compound, symmetry, method, result, observed
PZT 25/75 (Pb4ZrTi3O12), I4mm, r2SCAN, average linear thermal expansion coefficient at 300 K 2.8 ppm/°C; direction-averaged linear thermal expansivity at 300 K from a full quasi-harmonic calculation 2.8 ppm/°C; Gruneisen constant at 300 K 0.17; rate of pressure rise with temperature at constant volume at 300 K 0.43 MPa/K; ΔV_ZP/V_static 0.08 % of volume; average atomic volume at 300 K 13.45 Å³ per atom, -
mackinawite (FeS), P4/nmm, r²SCAN+rVV10, average linear thermal expansion coefficient at 300 K 12.9 ppm/°C; direction-averaged linear thermal expansivity at 300 K from a full quasi-harmonic calculation 14.1 ppm/°C; Gruneisen constant at 300 K 0.49; rate of pressure rise with temperature at constant volume at 300 K 0.98 MPa/K; ΔV_ZP/V_static 0.59 % of volume; average atomic volume at 300 K 18.62 Å³ per atom, volume 16.98 Å³/atom (diffraction); FeS (phase not stated): linear thermal expansion coefficient 22.1 10⁻⁶/K (293 to 1273 K)
eta-AuSn4, Ccce, r2SCAN, average linear thermal expansion coefficient at 300 K 19.9 ppm/°C; direction-averaged linear thermal expansivity at 300 K from a full quasi-harmonic calculation 24.0 ppm/°C; electronic thermal expansion coefficient α_el 0.2 ppm/°C; Gruneisen constant at 300 K 2.21; rate of pressure rise with temperature at constant volume at 300 K 3.6 MPa/K; ΔV_ZP/V_static 0.37 % of volume, "linear thermal expansion coefficient 19.7 10⁻⁶/K (298 K, Bond X-ray diffractometry)"
ordered Mg0.25Cd0.75Te, P-43m, r²SCAN+rVV10, "average linear thermal expansion coefficient at 300 K 4.8 ppm/°C; mean CLTE, 300 K to 1000 K 5.1 ppm/°C; direction-averaged linear thermal expansivity at 300 K from a full quasi-harmonic calculation 5.0 ppm/°C; Gruneisen constant at 300 K 0.50; rate of pressure rise with temperature at constant volume at 300 K 0.59 MPa/K; ΔV_ZP/V_static 0.31 % of volume", -
In3N2Y9, P-3m1, r2SCAN, "average linear thermal expansion coefficient at 300 K 11.6 ppm/°C; mean CLTE, 300 K to 1000 K 12.2 ppm/°C; direction-averaged linear thermal expansivity at 300 K from a full quasi-harmonic calculation 12.2 ppm/°C; Gruneisen constant at 300 K 1.50; rate of pressure rise with temperature at constant volume at 300 K 2.4 MPa/K; ΔV_ZP/V_static 0.44 % of volume", -
zirconium dodecaboride (ZrB12), Fm-3m, r2SCAN, "average linear thermal expansion coefficient at 300 K 5.3 ppm/°C; mean CLTE, 300 K to 1000 K 7.8 ppm/°C; direction-averaged linear thermal expansivity at 300 K from a full quasi-harmonic calculation 5.5 ppm/°C; Gruneisen constant at 300 K 1.34; rate of pressure rise with temperature at constant volume at 300 K 3.7 MPa/K; ΔV_ZP/V_static 1.17 % of volume", -
AgGaSSe, I2_12_12_1, r2SCAN, average linear thermal expansion coefficient at 300 K 6.3 ppm/°C; direction-averaged linear thermal expansivity at 300 K from a full quasi-harmonic calculation 6.6 ppm/°C; Gruneisen constant at 300 K 0.68; rate of pressure rise with temperature at constant volume at 300 K 1.1 MPa/K; ΔV_ZP/V_static 0.43 % of volume; average atomic volume at 300 K 23.25 Å³ per atom, -
O6PtSr4, R-3c, r2SCAN, "average linear thermal expansion coefficient at 300 K 11.9 ppm/°C; mean CLTE, 300 K to 1000 K 13.0 ppm/°C; direction-averaged linear thermal expansivity at 300 K from a full quasi-harmonic calculation 12.6 ppm/°C; Gruneisen constant at 300 K 1.55; rate of pressure rise with temperature at constant volume at 300 K 3.6 MPa/K; ΔV_ZP/V_static 0.70 % of volume", -
germanium diselenide (GeSe2), Fdd2, r²SCAN+rVV10, "average linear thermal expansion coefficient at 300 K 11.7 ppm/°C; mean CLTE, 300 K to 1000 K 12.0 ppm/°C; direction-averaged linear thermal expansivity at 300 K from a full quasi-harmonic calculation 12.6 ppm/°C; Gruneisen constant at 300 K 0.52; rate of pressure rise with temperature at constant volume at 300 K 0.69 MPa/K; ΔV_ZP/V_static 0.30 % of volume", "GeSe2 (amorphous): linear thermal expansion coefficient 16 10⁻⁶/K (300 to 500 K, glass, below Tg)"
alpha-strontium phosphate, R-3m, r2SCAN, average linear thermal expansion coefficient at 300 K 15.7 ppm/°C; direction-averaged linear thermal expansivity at 300 K from a full quasi-harmonic calculation 18.0 ppm/°C; Gruneisen constant at 300 K 1.91; rate of pressure rise with temperature at constant volume at 300 K 4.3 MPa/K; ΔV_ZP/V_static 0.81 % of volume; average atomic volume at 300 K 13.03 Å³ per atom, volume 12.69 Å³/atom (diffraction)
macedonite (lead titanate), -, r2SCAN, "average linear thermal expansion coefficient at 300 K 6.4 ppm/°C; mean CLTE, 300 K to 1000 K 6.5 ppm/°C; direction-averaged linear thermal expansivity at 300 K from a full quasi-harmonic calculation 6.7 ppm/°C; Gruneisen constant at 300 K 0.29; rate of pressure rise with temperature at constant volume at 300 K 0.74 MPa/K; ΔV_ZP/V_static 0.20 % of volume", linear thermal expansion coefficient -4.5 10⁻⁶/K (298 to 623 K)
dihafnium silicide (Hf2Si), I4/mcm, r2SCAN, "average linear thermal expansion coefficient at 300 K 6.9 ppm/°C; mean CLTE, 300 K to 1000 K 7.4 ppm/°C; direction-averaged linear thermal expansivity at 300 K from a full quasi-harmonic calculation 7.1 ppm/°C; Gruneisen constant at 300 K 1.46; rate of pressure rise with temperature at constant volume at 300 K 3.0 MPa/K; ΔV_ZP/V_static 0.31 % of volume", -
manganese bismuth telluride (Bi2MnTe4), R-3m, r²SCAN+rVV10, "average linear thermal expansion coefficient at 300 K 14.8 ppm/°C; mean CLTE, 300 K to 1000 K 15.0 ppm/°C; Gruneisen constant at 300 K 1.04; rate of pressure rise with temperature at constant volume at 300 K 1.3 MPa/K; ΔV_ZP/V_static 0.29 % of volume; average atomic volume at 300 K 32.39 Å³ per atom", volume 31.69 Å³/atom (diffraction)
diiron silicide (Fe2Si), P-3m1, r2SCAN, "average linear thermal expansion coefficient at 300 K 10.9 ppm/°C; mean CLTE, 300 K to 1000 K 12.4 ppm/°C; direction-averaged linear thermal expansivity at 300 K from a full quasi-harmonic calculation 11.7 ppm/°C; electronic thermal expansion coefficient α_el 0.3 ppm/°C; Gruneisen constant at 300 K 2.18; rate of pressure rise with temperature at constant volume at 300 K 7.4 MPa/K", -
Ga7Ni3, Im-3m, r2SCAN, "average linear thermal expansion coefficient at 300 K 13.5 ppm/°C; mean CLTE, 300 K to 1000 K 14.0 ppm/°C; direction-averaged linear thermal expansivity at 300 K from a full quasi-harmonic calculation 14.5 ppm/°C; Gruneisen constant at 300 K 1.72; rate of pressure rise with temperature at constant volume at 300 K 4.6 MPa/K; ΔV_ZP/V_static 0.51 % of volume", -
ordered Hg0.25Zn0.75O, Pmn2_1, r2SCAN, "average linear thermal expansion coefficient at 300 K 3.5 ppm/°C; mean CLTE, 300 K to 1000 K 4.9 ppm/°C; direction-averaged linear thermal expansivity at 300 K from a full quasi-harmonic calculation 3.6 ppm/°C; Gruneisen constant at 300 K 0.53; rate of pressure rise with temperature at constant volume at 300 K 1.4 MPa/K; ΔV_ZP/V_static 0.66 % of volume", -
Al5C3N, P63mc, r2SCAN, "average linear thermal expansion coefficient at 300 K 5.1 ppm/°C; mean CLTE, 300 K to 1000 K 7.0 ppm/°C; direction-averaged linear thermal expansivity at 300 K from a full quasi-harmonic calculation 5.1 ppm/°C; Gruneisen constant at 300 K 1.09; rate of pressure rise with temperature at constant volume at 300 K 2.6 MPa/K; ΔV_ZP/V_static 0.89 % of volume", -
Ge2LaRu2, I4/mmm, r2SCAN, "average linear thermal expansion coefficient at 300 K 8.3 ppm/°C; mean CLTE, 300 K to 1000 K 8.6 ppm/°C; direction-averaged linear thermal expansivity at 300 K from a full quasi-harmonic calculation 8.7 ppm/°C; Gruneisen constant at 300 K 1.42; rate of pressure rise with temperature at constant volume at 300 K 3.0 MPa/K; ΔV_ZP/V_static 0.30 % of volume", -
Pd2Si2Sr, I4/mmm, r2SCAN, average linear thermal expansion coefficient at 300 K 13.6 ppm/°C; direction-averaged linear thermal expansivity at 300 K from a full quasi-harmonic calculation 14.8 ppm/°C; Gruneisen constant at 300 K 1.88; rate of pressure rise with temperature at constant volume at 300 K 4.0 MPa/K; ΔV_ZP/V_static 0.54 % of volume; average atomic volume at 300 K 18.77 Å³ per atom, -
ordered Ga0.5Al1.5O3, R-3, r2SCAN, "average linear thermal expansion coefficient at 300 K 5.9 ppm/°C; mean CLTE, 300 K to 1000 K 7.9 ppm/°C; direction-averaged linear thermal expansivity at 300 K from a full quasi-harmonic calculation 6.0 ppm/°C; Gruneisen constant at 300 K 1.38; rate of pressure rise with temperature at constant volume at 300 K 4.3 MPa/K; ΔV_ZP/V_static 0.90 % of volume", -
vasilite (Pd16S7), -, r2SCAN, "average linear thermal expansion coefficient at 300 K 12.3 ppm/°C; mean CLTE, 300 K to 1000 K 13.0 ppm/°C; direction-averaged linear thermal expansivity at 300 K from a full quasi-harmonic calculation 13.5 ppm/°C; electronic thermal expansion coefficient α_el 0.1 ppm/°C; Gruneisen constant at 300 K 2.11; rate of pressure rise with temperature at constant volume at 300 K 5.2 MPa/K", -
S4Sc2Sr, Pnma, r2SCAN, "average linear thermal expansion coefficient at 300 K 11.3 ppm/°C; mean CLTE, 300 K to 1000 K 12.0 ppm/°C; direction-averaged linear thermal expansivity at 300 K from a full quasi-harmonic calculation 11.8 ppm/°C; Gruneisen constant at 300 K 1.43; rate of pressure rise with temperature at constant volume at 300 K 2.5 MPa/K; ΔV_ZP/V_static 0.55 % of volume", -
BGa7N8, Cm, r2SCAN, "average linear thermal expansion coefficient at 300 K 4.3 ppm/°C; mean CLTE, 300 K to 1000 K 6.0 ppm/°C; direction-averaged linear thermal expansivity at 300 K from a full quasi-harmonic calculation 4.4 ppm/°C; Gruneisen constant at 300 K 1.01; rate of pressure rise with temperature at constant volume at 300 K 2.6 MPa/K; ΔV_ZP/V_static 0.77 % of volume", -
ordered Mg0.5Hg0.5S, P3m1, r2SCAN, "average linear thermal expansion coefficient at 300 K 4.4 ppm/°C; mean CLTE, 300 K to 1000 K 5.3 ppm/°C; direction-averaged linear thermal expansivity at 300 K from a full quasi-harmonic calculation 4.6 ppm/°C; Gruneisen constant at 300 K 0.50; rate of pressure rise with temperature at constant volume at 300 K 0.77 MPa/K; ΔV_ZP/V_static 0.51 % of volume", -
Ti8ON7, Fm-3m, r2SCAN, "average linear thermal expansion coefficient at 300 K 6.5 ppm/°C; mean CLTE, 300 K to 1000 K 8.1 ppm/°C; direction-averaged linear thermal expansivity at 300 K from a full quasi-harmonic calculation 6.7 ppm/°C; electronic thermal expansion coefficient α_el 0.1 ppm/°C; Gruneisen constant at 300 K 1.66; rate of pressure rise with temperature at constant volume at 300 K 5.4 MPa/K", -
CuMgVO4, Cmcm, r2SCAN, "average linear thermal expansion coefficient at 300 K 12.9 ppm/°C; mean CLTE, 300 K to 1000 K 14.5 ppm/°C; direction-averaged linear thermal expansivity at 300 K from a full quasi-harmonic calculation 14.3 ppm/°C; Gruneisen constant at 300 K 1.69; rate of pressure rise with temperature at constant volume at 300 K 4.8 MPa/K; ΔV_ZP/V_static 0.89 % of volume", -
Ba2CuO3, Immm, r2SCAN, average linear thermal expansion coefficient at 300 K 12.8 ppm/°C; direction-averaged linear thermal expansivity at 300 K from a full quasi-harmonic calculation 13.8 ppm/°C; Gruneisen constant at 300 K 1.58; rate of pressure rise with temperature at constant volume at 300 K 3.4 MPa/K; ΔV_ZP/V_static 0.65 % of volume; average atomic volume at 300 K 17.26 Å³ per atom, -
Ag2InSm, Fm-3m, r2SCAN, "average linear thermal expansion coefficient at 300 K 17.6 ppm/°C; mean CLTE, 300 K to 1000 K 17.9 ppm/°C; direction-averaged linear thermal expansivity at 300 K from a full quasi-harmonic calculation 20.0 ppm/°C; electronic thermal expansion coefficient α_el 0.1 ppm/°C; Gruneisen constant at 300 K 2.25; rate of pressure rise with temperature at constant volume at 300 K 4.3 MPa/K", -
4H-zinc sulfide, P6_3mc, r2SCAN, "average linear thermal expansion coefficient at 300 K 7.2 ppm/°C; mean CLTE, 300 K to 1000 K 8.1 ppm/°C; direction-averaged linear thermal expansivity at 300 K from a full quasi-harmonic calculation 7.5 ppm/°C; Gruneisen constant at 300 K 0.88; rate of pressure rise with temperature at constant volume at 300 K 1.7 MPa/K; ΔV_ZP/V_static 0.53 % of volume", "ZnS (phase not stated): linear thermal expansion coefficient 6.8 10⁻⁶/K; ZnS (zincblende, F-43m): Grüneisen parameter -0.14 (low-temperature limit, from thermal expansion)"
Bi4In2S9, P-3c1, r²SCAN+rVV10, "average linear thermal expansion coefficient at 300 K 10.0 ppm/°C; mean CLTE, 300 K to 1000 K 10.5 ppm/°C; direction-averaged linear thermal expansivity at 300 K from a full quasi-harmonic calculation 10.5 ppm/°C; Gruneisen constant at 300 K 1.41; rate of pressure rise with temperature at constant volume at 300 K 2.2 MPa/K; ΔV_ZP/V_static 0.40 % of volume", -
Cu6Sn5, C2/c, r2SCAN, average linear thermal expansion coefficient at 300 K 18.1 ppm/°C; direction-averaged linear thermal expansivity at 300 K from a full quasi-harmonic calculation 21.0 ppm/°C; Gruneisen constant at 300 K 2.17; rate of pressure rise with temperature at constant volume at 300 K 4.9 MPa/K; ΔV_ZP/V_static 0.51 % of volume; average atomic volume at 300 K 17.97 Å³ per atom, "linear thermal expansion coefficient 16.3 10⁻⁶/K (η, monoclinic, 298 to 333 K), volume 17.78 Å³/atom (diffraction)"
murdochite-type Mg6MnO8, -, r²SCAN+U, "average linear thermal expansion coefficient at 300 K 9.4 ppm/°C; mean CLTE, 300 K to 1000 K 11.7 ppm/°C; direction-averaged linear thermal expansivity at 300 K from a full quasi-harmonic calculation 9.8 ppm/°C; Gruneisen constant at 300 K 1.36; rate of pressure rise with temperature at constant volume at 300 K 4.1 MPa/K; ΔV_ZP/V_static 1.10 % of volume", -